Al₂Ge₂O₇ (C2/m) by HSE06 → average Al-site bond length (6 nearest neighbors) 1.958 Å
Ga₂AlN₃ (P3m1), +2% [0001] uniaxial strain by WC → theoretical direct gap Eg,dir 2.184 eV; vs experiment: Ga2AlN3 (alloy, P63mc): band gap = 4.09 eV (film, photoluminescence peak)